DFT results

Calculations on Pb2LiCuS2F2 in P-4m2 (-3.6% biaxial strain in the (001) plane) with DFT-r2SCAN yield a volume of 16.7 Å³/atom. Calculations on tetragonal Ag5Ni2RuTi2 in P4/mmm with DFT-PBEsol yield a formation energy of 0.26 eV/atom. Calculations on Ag5Te2Se in C2/c (+2.4% biaxial strain in the (001) plane, other dimensions held) with DFT-r2SCAN yield an energy relative to the unstrained cell of 6.549 meV/atom and a mean in-plane stress, positive in tension of 1.560 GPa. Calculations on rhombohedral Zr2HfS3Se3 in R3 with HSE06+D3(BJ) yield a calculated band gap of 1.35 eV. With DFT-HSE06, we obtain for cubic PtSrF6 in Fm-3m ((001) in-plane biaxial strain of +1.5%) (remark: doubtful) a hole mass (harmonic mean over directions) of 6.335 m_e. With SCAN, we obtain for trigonal Sn4TaS7Se3 in P3m1 a calculated band gap of 0.00 eV. With DFT-PBEsol, we obtain for cubic BiTlCs2Cl6 in Fm-3m a formation energy of -1.46 eV/atom. With DFT-r2SCAN, we obtain for tetragonal RhCaAs in P42/mmc an extinction coefficient at 193 nm of 1.430. With DFT-r2SCAN, we obtain for tetragonal CoPt6Si7 in P4/mmm a lowest optical phonon at the zone centre (negative if imaginary) of -37.34 cm⁻¹. Calculations on RuAsTe in P21 with DFT-HSE06 (remark: doubtful: it includes the strain energy of another functional's geometry) yield a formation energy of -0.54 eV/atom. Calculations on CdSn3Se4 in R-3m (R3m order with 25% unlike pairs) with DFT-r2SCAN yield a volume of 26.2 Å³/atom. Calculations on cubic InCuPdHf in F-43m with DFT-r2SCAN yield a calculated band gap of 0.00 eV. With Stillinger-Weber (force field), we obtain for rhombohedral Zn4CdS2Se3 in R3m a bulk modulus of 71 GPa. With DFT-PBEsol, we obtain for La6Sb3PSe2 in C2/m a density of states within about 0.4 eV of the Fermi level of 0.368 states/eV per atom, a shear modulus (Hill average) of 36.06 GPa, a Young's modulus (Hill average) of 91.57 GPa, a Poisson's ratio (Hill average) of 0.270, a longitudinal speed of sound in a polycrystal of 4.246 km/s and a transverse speed of sound in a polycrystal of 2.384 km/s. With DFT-PBEsol, we obtain for tetragonal NiFeMn8Ti10 in I4/mmm (remark: doubtful) a density of states within about 0.4 eV of the Fermi level of 1.061 states/eV per atom. With HSE06+D3, we obtain for SeO3 in Cmcm (at 4 GPa) an electron effective mass of 0.57 m_e. With DFT-r2SCAN, we obtain for tetragonal BiZrTi in P4/nmm (constrained to the ScZrBi lattice) a density of states within about 0.2 eV of the Fermi level of 1.402 states/eV per atom, an elastic constant C11 of 35.91 GPa, an elastic constant C12 of 45.33 GPa, an elastic constant C13 of 37.80 GPa, an elastic constant C33 of 120.7 GPa and an elastic constant C44 of 9.50 GPa. With DFT-r2SCAN, we obtain for monoclinic copper germanium selenide (Cu2GeSe3) in Cc (uniaxial [100] strain of +1%) a volume of 21.6 Å³/atom. Measurements on unstrained Cu2GeSe3 (Cc) find a volume of 21.48 Å³/atom (293 K, diffraction). With PET-OMat-S+D3(BJ) (machine-learned potential), we obtain for SnF4 in C2/c (at 3 GPa) (remark: without LO-TO splitting) a highest zone-center phonon of 517 cm-1. Calculations on tetragonal AlFeCo in I4mm with DFT-PBEsol yield a volume of 11.4 Å³/atom. Calculations on Rb2MoOCl5 in I4mm with MACE-MPA-0 (machine-learned potential) (remark: doubtful: it relaxed to a cell whose proportions differ from the given one's by over 8%) yield a volume of 28.7 Å³/atom. Calculations on rhombohedral TlScK2I6 in R3 with DFT-r2SCAN (remark: doubtful: it includes the strain energy of another functional's geometry) yield a formation energy of -1.53 eV/atom. Calculations on orthorhombic InGaO3 in Cmcm with SevenNet-0 (machine-learned potential) yield a formation energy of -1.60 eV/atom. With DFT (LDA), we obtain for orthorhombic CaKClBr2 in Cmcm a hole mass (harmonic mean over directions) of 1.147 m_e. With MACE-MPA-0 (machine-learned potential), we obtain for rhombohedral MoVTi3N5 in R3m a formation energy of -1.31 eV/atom. With DFT-HSE06, we obtain for cubic TlIrNbLi in F-43m a formation energy of -0.32 eV/atom. Calculations on Al5N3PAs in Imm2 with DFT-r2SCAN yield a calculated band gap of 0.16 eV. Calculations on rhombohedral aluminium carbide (+2.25% [0001]/[11-20] shear strain) with DFT-HSE06 yield a mean distance to the nearest neighbour of 1.957 Å, a shortest distance from C to its first shell of neighbours of 1.913 Å and a longest distance from C to its first shell of neighbours of 2.181 Å. Calculations on wolframite nickel(II) tungstate (at p = 8 GPa) with PBEsol+SOC yield a largest spin moment on one atom of 1.500 μB and a largest orbital moment on one atom, in size of 0.147 μB. Measurements on NiWO4 (P2/c) at ambient pressure find an ordered moment of 2.25 μB (single crystal, for Ni, single-crystal neutron diffraction). With GFN1-xTB (tight binding), we obtain for rock-salt silicon carbide in Fm-3m an energy relative to the R3m structure of 825.1 meV/atom. With PET-MAD-S 1.6 (machine-learned potential), we obtain for Ge5S2SeTe2 in I4mm (remark: without LO-TO splitting) a highest zone-center phonon of 271 cm-1. Calculations on monoclinic AlYN2 in C2/m with DFT-PBEsol yield a calculated smallest direct gap of 1.541 eV.